A nanosheet of Ga2SeTe (biaxially strained in plane by +3%) was studied in revPBE (remark: without LO-TO splitting), where its maximum zone-center phonon frequency (no LO-TO splitting) equals 263 cm-1.

HfO8Zr3 in Pmm2 (+3% biaxial strain parallel to (010), zero out-of-plane strain) was studied in PBE (remark: without LO-TO splitting), where its maximum zone-center phonon frequency (no LO-TO splitting) equals 664 cm-1.

1T-HfSe2 (biaxially strained by +1.5% in the (0001) plane) was studied in optB88-vdW (remark: without LO-TO splitting), where its maximum zone-center phonon frequency (no LO-TO splitting) equals 204 cm-1.

Within SevenNet-l3i5 (machine-learned potential), Ni3PtSiSn in P3m1 (remark: without LO-TO splitting) is found to have a maximum zone-center phonon frequency (no LO-TO splitting) of 374 cm-1.

Within PBE+D3(BJ), Br8PTa in P2/m (remark: without LO-TO splitting) is found to have a maximum zone-center phonon frequency (no LO-TO splitting) of 257 cm-1.

Within MACE-MPA-0 (machine-learned potential), Ca2O6SnTi in P4/mmm (in the unit cell of Pb2TiSnO6) (remark: without LO-TO splitting) is found to have a maximum zone-center phonon frequency (no LO-TO splitting) of 732 cm-1.

GePt3Si2Ti3 in P-6 was studied in MACE-MPA-0 (machine-learned potential) (remark: without LO-TO splitting), where its maximum zone-center phonon frequency (no LO-TO splitting) equals 377 cm-1.

MoN2W in Pmm2 (uniaxial [010] strain of +0.75%) was studied in PBEsol (remark: without LO-TO splitting), where its maximum zone-center phonon frequency (no LO-TO splitting) equals 584 cm-1.

A nanosheet of GaSe was studied in PBEsol+D3 (remark: without LO-TO splitting), where its maximum zone-center phonon frequency (no LO-TO splitting) equals 319 cm-1.

Experiment gives AgInTe2 (I-42d) a highest zone-centre phonon of 168 cm⁻¹ (far-infrared reflectivity). Within PET-OMat-S (machine-learned potential), chalcopyrite AgInTe2 (remark: without LO-TO splitting) is found to have a maximum zone-center phonon frequency (no LO-TO splitting) of 153 cm-1.

RbCuInN2 in P-4m2 was studied in PET-OMat-S (machine-learned potential) (remark: without LO-TO splitting), where its maximum zone-center phonon frequency (no LO-TO splitting) equals 516 cm-1.

Within PBE+D3, CaHBr in P4/nmm (+2% biaxial strain in the (001) plane) (remark: without LO-TO splitting) is found to have a maximum zone-center phonon frequency (no LO-TO splitting) of 989 cm-1.

Within PET-OMAD-S (machine-learned potential), hcp Cu (at p = 3 GPa) (remark: without LO-TO splitting) is found to have a maximum zone-center phonon frequency (no LO-TO splitting) of 267 cm-1.

Experimentally, unstrained ZrO2 (monoclinic, P21/c) has a highest zone-centre phonon of 757 cm⁻¹ (highest Raman-active mode, Raman spectroscopy). Within PBE, rutile-type ZrO2 in P42/mnm (+2.4% biaxial strain in the (100) plane) (remark: without LO-TO splitting) is found to have a maximum zone-center phonon frequency (no LO-TO splitting) of 733 cm-1.

Within r2SCAN, BaPd2Sb2 in P4/mmm (in the unit cell of BaPd2As2) (remark: without LO-TO splitting) is found to have a maximum zone-center phonon frequency (no LO-TO splitting) of 224 cm-1.

Within MACE-MPA-0+D3(BJ) (machine-learned potential), Ba2O9SrTi3 in Cmmm (remark: without LO-TO splitting) is found to have a maximum zone-center phonon frequency (no LO-TO splitting) of 754 cm-1.